DFT results

tetragonal perovskite O$_{3}$PbTi was studied in r²SCANh, where its calculated largest spacing between adjacent energy levels near the Fermi level equals 2.767 eV and its calculated E$_{gap}$ (HOMO-LUMO) equals 2.767 eV. Within r2SCAN meta-GGA, the (111) surface of cubic BaCl2 in Fm-3m (16.7 Å film) is found to have an E$_{surf}$ of 0.22 J m-2. Within DFT-LDA, a sheet of Mn2VSbTe5 in P3m1 (2 layers) is found to have a DOS near E$_{F}$ (about ±0.2 eV) of 0.701 states/eV per atom, a spin polarization near the Fermi level of 45.22 % and a largest local spin magnetic moment μ$_{spin}$ of 4.129 μB. the β-O$_{2}$Sb (001) surface in C2/c (9.1 Å thick layer) was studied in GGA-PBEsol, where its E$_{surf}$ equals 1.55 J m-2. Within GLLB-SC, monoclinic ordered GeS$_{0.5}$Se$_{0.5}$ in P2$_{1}$/m (remark: doubtful) is found to have a harmonic mean of the directional hole effective masses of 0.528 m0. Within r2SCAN meta-GGA, rhombohedral CNNb$_{2}$ in R-3m is found to have a unit-cell edge length a of 3.149 Å and a c-axis length of 15.47 Å. A neutral tellurium self-interstitial in tetragonal InTe$_{2}$Tl (32 atoms per supercell, pure elements as reference) was studied in GGA-PBEsol, where its E$_{f}$ equals 1.86 eV. A neutral silicon vacancy in monoclinic ordered Ge$_{0.5}$Si$_{0.5}$O$_{2}$ in P2$_{1}$ (24 atoms per supercell, pure elements as reference) was studied in SevenNet-0 (machine-learned potential), where its E$_{f}$ equals 15.37 eV. Within GGA-PBE, manganese replacing rhenium in orthorhombic ReTa in Cmmm (site fraction 1/16) is found to have a DOS near E$_{F}$ (about ±0.4 eV) of 0.586 states/eV per atom, a spin polarization near the Fermi level of 8.13 %, a net μ$_{spin}$ per cell of 2.017 μB and a largest local spin magnetic moment μ$_{spin}$ of 2.211 μB. Within DFT-LDA, the monoclinic AuNi$_{2}$ (100) surface in C2/m (13.1 Å thick layer) is found to have a magnetic moment of 0.38 μB per atom. Within SevenNet-0+D3(BJ) (machine-learned potential), monoclinic Bi$_{3}$SbTe$_{6}$ in Cm is found to have a heat of formation of -0.22 eV/atom. Within GGA-PBEsol, trigonal AlAs$_{2}$Ga$_{2}$Sb in P3m1 is found to have a unit-cell edge length a of 4.125 Å, a c-axis length of 10.12 Å, a crystal density of 4.874 g/cc, a mean nearest-neighbour distance of 2.492 Å, a mean bond length at the Ga site for 4-fold coordination of 2.524 Å and a mean bond length at the Al site for 4-fold coordination of 2.540 Å. As substituting for Te in Mo2S3Te in P-6m2 (1 in 6) was studied in PET-MAD-S 1.6+D3(BJ) (machine-learned potential), where its substitution energy E$_{sub}$ equals -0.22 eV. Within GGA-PBEsol, the 3C-GaP (110) surface (5.8 Å thick layer) is found to have a mean nearest-neighbour distance of 2.337 Å, a film thickness t from the outermost nuclear positions of 4.271 Å and a shortest nearest-neighbor distance of 2.321 Å. orthorhombic Hf$_{2}$O$_{8}$TiZr in C222 was studied in GGA-PBE, where its average volume per atom equals 13.6 A^3/atom. the orthorhombic BaIO$_{2}$Sc (100) surface in Cmcm (6.0 Å thick layer) was studied in HSEsol, where its ionisation energy equals 6.99 eV. trigonal MoSe$_{3}$TeW in P3m1 was studied in r²SCAN+D3(BJ), where its unit-cell edge length a equals 3.357 Å and its c-axis length equals 26.65 Å. the monoclinic AlN$_{3}$Sc$_{2}$ (010) surface in C2/c (4.6 Å thick layer) was studied in RPBE, where its work function φ equals 3.13 eV. Within GGA-PBEsol, Tl3Al3P3Sb2As in P31m is found to have a heat of formation of -0.04 eV/atom. A 2D sheet of Br$_{5}$ClCrTi was studied in GGA-PBE, where its magnetic moment equals 0.50 μB per atom. Within HSE06@PBE, 4H-SnSe2 in P63mc is found to have a calculated band-gap energy of 0.73 eV. When SnSe2 (P-3m1) is measured, the optical gap is 1.21 eV (300 K, piezoreflectance). the tetragonal BeP$_{2}$Sn (110) surface in I-42d (5.7 Å thick layer) was studied in GGA-PBEsol, where its calculated min. direct gap equals 0.580 eV. Within SevenNet-0 (machine-learned potential), orthorhombic Ge$_{2}$HfO$_{8}$Zr in C222 is found to have a G$_{VRH}$ of 51.00 GPa and a VRH Young's modulus of 138.8 GPa. The (10-10) surface of wurtzite MgTe in P63mc (12.0 Å film) was studied in GGA-PBE, where its calculated min. direct gap equals 2.415 eV. As measured, bulk MgTe (β, wurtzite, P63mc) has a band gap of 3.49 eV (direct).